Computed values

crystal, space group, case, functional, remark, result, observed
MgZn3Se4, P-43m, -, evGW0 from r2SCAN, -, minimum direct band gap (evGW0) 3.23 eV, -
Ga₄GeSb₂Se, No. 121, -, HSE06, -, calculated minimum direct band gap 0.65 eV; bandgap calculated with spin–orbit coupling (SOC) 0.46 eV, -
AlGa₇Gd₂₄O₄₈, No. 8, -, r2SCAN, the magnetic order is undecided, net magnetic moment μ 0.00 Bohr magnetons per atom, -
Zr2PtSi2, Immm, -, r2SCAN, -, net magnetic moment μ 0.00 Bohr magnetons per atom, -
inverse spinel SnZn₂O₄, No. 74, -, HSE06, -, calculated minimum direct band gap 2.86 eV; bandgap calculated with spin–orbit coupling (SOC) 2.86 eV; density 6.39 g/cm3; energy above the lowest-energy combination of other phases 19 meV/atom, "SnZn2O4 (spinel, Fd-3m): density = 6.393 g/cm³ (X-ray density)"
rhombohedral NbNaO₃, No. 161, -, r2SCAN, -, V/N 11.9 Å³ per atom, "volume = 11.93 Å³/atom (84 K, diffraction)"
Ag2CdSiTe2Se2, C2, "neutral Ag vacancy, Ag-rich", r2SCAN+rVV10, -, E_form 0.46 eV, -
1T-ZrS₂, -, -, DD-r2SCANH with spin-orbit coupling, -, Eg^dir − Eg (DD-r2SCANH) 0.66 eV, -
WLa₆O₁₂ (0001), No. 148, -, r2SCAN, -, surface energy per unit area 0.70 J/m2, -
GeAs₂Se₄, No. 166, Ni interstitial defect, "r2SCAN+rVV10, against HSE06's band edges", -, donor ionisation energy (EC − ED) 0.66 eV; depth of the deepest CTL from the closest band edge 0.17 eV, -
OsNb₂Ti₈, No. 12, -, r2SCAN, the magnetic order is undecided, net magnetic moment μ 0.00 Bohr magnetons per atom, -
CuDyBaTe₃, No. 63, -, r2SCAN, -, V/N 31.4 Å³ per atom, -
Sn₃Ca₉O₂, No. 123, -, r2SCAN+rVV10, -, calculated energy gap 0.27 eV, -
CaFe2O4-type Er₂BaO₄, -, -, HSE06, 4f levels left out, calculated energy gap 4.81 eV, -
Ir₃Y₂Si₅ (101), No. 72, -, the study of adsorption in HSE06+D4 (starting from r2SCAN's structures), -, CO adsorption energy (HSE06+D4) -1.951 eV, -
SnVO4, Cmmm, (010) surface, r2SCAN, -, surface energy per unit area 0.90 J/m2, -
Sr3Ga2O6, R3c, -, HSEsol, -, formation energy per atom -2.57 eV atom⁻¹, -
Cu3MgFe2O8, R-3m, neutral O vacancy, r2SCAN with the RPA's correction, -, O vacancy formation energy with RPA correction 1.39 eV, -
Al₂Fe₃Si, No. 164, -, r2SCAN, -, formation energy per atom -0.20 eV atom⁻¹, -
Zr5Sb3Se, P63/mcm, -, r2SCAN, -, density 7.71 g/cm3; energy above the lowest-energy combination of other phases 33 meV/atom; cohesive energy Ec 5.25 eV atom⁻¹; N(EF) 0.61 per eV per atom, -
Ti6Co7Al16, Fm-3m, -, r2SCAN, -, "RMS Fermi velocity vF,rms 1.57 10⁵ m/s; a-axis plasma frequency 1.69 eV; plasma frequency ωp along b 1.69 eV; c-axis plasma frequency 1.69 eV", -
Ti₄InN₃ (101̄2), No. 194, -, r2SCAN, -, surface energy per unit area 1.94 J/m2, -
Zr₃Ba₈Sb₄O₂₄, No. 139, -, a search for surface states (r2SCAN), a learned potential puts a cut that couldn't be used 0.18 J/m² lower, calculated total extent of surface states into the band gap 4.14 eV, -
Rh₃Mg₃Sb, No. 166, -, r2SCAN, -, compression modulus 120 GPa, -
MoW (211), No. 227, -, r2SCAN, -, surface energy per unit area 3.42 J/m2, -
FeCaSi, No. 129, -, r2SCAN, -, density 3.57 g/cm3; energy above the lowest-energy combination of other phases 50 meV/atom; cohesive energy Ec 4.17 eV atom⁻¹; N(EF) 0.09 per eV per atom, -
YLi₅S₄, No. 10, -, r2SCANh, -, calculated energy gap 3.52 eV, -
Ga₇PdCe₂, No. 99, -, r2SCAN, the magnetic order is undecided, net magnetic moment μ 0.16 Bohr magnetons per atom, -
MoHfGe, No. 62, -, "r2SCAN, Reuss's bound at 300 K", -, "BR (300 K, r2SCAN) 181.9 GPa", -
Nb3Tc, P4/mmm, -, r2SCAN, -, compression modulus 211 GPa, -
V₃Ta₂Ge (101̄2), No. 194, -, r2SCAN, -, surface energy per unit area 2.79 J/m2, -
SrLaO₄, No. 38, -, r2SCAN+rVV10, -, calculated minimum direct band gap 0.70 eV; bandgap calculated with spin–orbit coupling (SOC) 0.66 eV, -